With DFT-r2SCAN, we obtain for Al2Pd5Fe in No. 55 a cell volume per atom of 14.3 A^3/atom.
Calculations on Al2Ir3Ti2 in No. 166 with DFT-r2SCAN yield a nearest-neighbour Ti–Ir distance of 2.56 Å and a nearest-neighbour Ir–Al distance of 2.58 Å.
With r2SCAN+rVV10, we obtain for C11H20PPd in No. 2 a density-of-states mass of conduction electrons of 4.7 m₀, a conduction band effective density of states N_c at 300 K of 2.6e+20 per cm³, a CB1–CB2 separation of 1.09 eV, an effective hole mass of 14 m₀, a hole DOS mass m_dh of 9.0 m₀ and an effective valence band density of states (300 K) of 6.8e+20 per cm³.
Calculations on ScTiSb in I4/mmm with DFT-r2SCAN yield a magnitude of the Ti quadrupole coupling constant of 18.2 MHz, a highest-frequency Ti NQR line of 3.88 MHz, an electric field gradient (EFG) V_zz at antimony nuclei of 1.16 ×10²¹ V/m², an asymmetry parameter of the electric field gradient at Sb of 0.89, a magnitude of the Sb quadrupole coupling constant of 15.2 MHz and a highest-frequency Sb NQR line of 4.09 MHz.
Calculations on Sr2Au3Ga4Bi in P-4m2 with DFT-r2SCAN yield a Bader partial charge averaged over Sr sites of 1.43 e, a Bader partial charge averaged over Au sites of -1.17 e, a Bader partial charge averaged over Ga sites of 0.20 e and a Bader partial charge averaged over Bi sites of -0.17 e.
Calculations on RuAgNa2F8 in No. 65 with r2SCAN shifted to the HSE06 gap yield a theoretical onset–gap separation (E_onset − E_gap) of 0.00 eV, an energy at which direct absorption first reaches 10 per micrometre of 1.39 eV, an absorption coefficient at 589 nm from direct transitions of 8.4 per μm and a maximum theoretical PV efficiency for a 0.5-micrometer-thick absorber (direct absorption only) of 28.2 %.
With r2SCAN+rVV10, we obtain for Sn2Na2S3 in No. 8 a bulk/shear modulus ratio of 1.59, a v_l of 3.63 km s⁻¹, a shear sound velocity of 2.12 km s⁻¹, an average elastic wave velocity v_m of 2.35 km s⁻¹, a T_D of 239 K and a minimum lattice thermal conductivity κ_min of 0.51 W/m-K.
With r2SCAN+rVV10, we obtain for BiMg2Cs2Sb in No. 99 a density-of-states mass of conduction electrons of 0.39 m₀, a conduction band effective density of states N_c at 300 K of 6e+18 per cm³, a CB1–CB2 separation of 0.38 eV, an effective hole mass of 0.56 m₀, a hole DOS mass m_dh of 1.5 m₀ and an effective valence band density of states (300 K) of 4.7e+19 per cm³.
With r2SCAN+rVV10, we obtain for PuK3P2S8 in No. 14 a cell volume per atom of 25.3 A^3/atom. Experimentally, it has a volume of 26.30 Å³/atom (diffraction).
Calculations on SrNi3Ti4O12 in Im-3 with r2SCAN+U yield an asymmetry parameter of the electric field gradient at Ti of 0.00, a magnitude of the Ti quadrupole coupling constant of 0.599 MHz, a highest-frequency Ti NQR line of 0.128 MHz, an electric field gradient (EFG) V_zz at oxygen nuclei of -2.35 ×10²¹ V/m², an asymmetry parameter of the electric field gradient at O of 0.35 and a magnitude of the O quadrupole coupling constant of 1.45 MHz.
With r2SCAN+rVV10, we obtain for InCd2RbCl6 in No. 15 a nearest-neighbour Cd–Cl distance of 2.48 Å, a nearest-neighbour In–Cl distance of 3.05 Å and a nearest-neighbour Rb–Cl distance of 3.26 Å.
Calculations on alpha-O2AuF6 with r2SCAN+rVV10 yield a magnetic moment per atom of 0.11 μB per atom.
With r2SCAN+U, we obtain for UNaBr5 in No. 15 a theoretical lowest direct bandgap of 1.89 eV and a theoretical electronic band gap E_g with SOC included of 1.72 eV.
With r2SCAN+rVV10 shifted to the HSE06 gap, we obtain for C24H24BN in No. 121 a refractive index n (λ → ∞) of 1.75, an electronic contribution to the dielectric constant of 3.06, an optical constant n at 589 nm of 1.80, an optical anisotropy Δn in the long-wavelength limit of 0.079, a birefringence value (Δn) at λ = 589 nm of 0.090 and a ν_d of 23.
With DFT-r2SCAN, we obtain for Y2MgF8 in C2/m an elastic tensor component C11 of 206 GPa, an elastic tensor component C12 of 25.5 GPa, an elastic tensor component C13 of 83.0 GPa, an elastic tensor component C22 of 223 GPa, an elastic tensor component C23 of 55.1 GPa and an elastic tensor component C33 of 122 GPa.
Calculations on CsMnScS3 in Cmcm with r2SCAN+rVV10 yield a hole mass parallel to the c-axis of 3.0 m₀, a hole mass along the b-axis of 5.6 m₀ and a m_h* along a of 5.6 m₀.
With DFT-r2SCAN, we obtain for Al2W3V3 in No. 155 a magnitude of the spin contribution to the vanadium magnetic moment in the presence of SOC of 0.26 μB and a net spin moment μ_S from a spin-orbit calculation of 0.86 μB per formula unit.
With DFT-r2SCAN, we obtain for PuAgLiS3 in No. 11 a nearest-neighbour Ag–S distance of 2.52 Å, a nearest-neighbour Li–S distance of 2.54 Å and a nearest-neighbour Pu–S distance of 2.59 Å.
Calculations on In3RhBa3 in No. 12 with DFT-r2SCAN yield a nearest-neighbour Rh–In distance of 2.75 Å, a minimum In–In interatomic distance of 3.15 Å, a nearest-neighbour Ba–Rh distance of 3.30 Å and a nearest-neighbour Ba–In distance of 3.52 Å.
Calculations on Zn3PtPd2 in No. 123 with DFT-r2SCAN yield a Pd 4d orbital occupancy per atom of 9.6, a Pd 4d-band center vs. E_F (occupied states) of -3.28 eV, a Pt 5d orbital occupancy per atom of 9.3, a Pt 5d-band center vs. E_F (occupied states) of -3.54 eV, a Zn 3d orbital occupancy per atom of 10 and a Zn 3d-band center vs. E_F (occupied states) of -7.49 eV.
Calculations on NiFe in No. 141 with DFT-r2SCAN yield an E_form of -0.06 eV atom⁻¹.
Calculations on PbKCl3 in No. 63 with r2SCAN shifted to the HSE06 gap + SOC yield an energy at which direct absorption first reaches 1 per micrometre of 3.63 eV, a theoretical onset–gap separation (E_onset − E_gap) of 0.18 eV, an energy at which direct absorption first reaches 10 per micrometre of 3.96 eV, an absorption coefficient at 589 nm from direct transitions of 0.00 per μm and a maximum theoretical PV efficiency for a 0.5-micrometer-thick absorber (direct absorption only) of 0.7 %.
With r2SCAN+rVV10, we obtain for Yb(OH)2Cl in Pnma a density-of-states mass of conduction electrons of 29 m₀, a conduction band effective density of states N_c at 300 K of 4e+21 per cm³, a gap to the next-higher conduction band in the same spin channel of 0.00 eV, an effective hole mass of 2.1 m₀, an intralayer hole effective mass of 1.7 m₀ and a hole DOS mass m_dh of 2.9 m₀.
Calculations on Heusler SnZrCo2 in No. 225 with DFT-r2SCAN yield a plasma frequency of 3.18 eV, an rms electron group velocity at E_F of 5.69 ×10⁵ m/s, a product of electrical resistivity ρ and carrier mean free path λ of 28.2 ×10⁻¹⁶ Ω m² and a spin polarization P of the electric current of 100 %.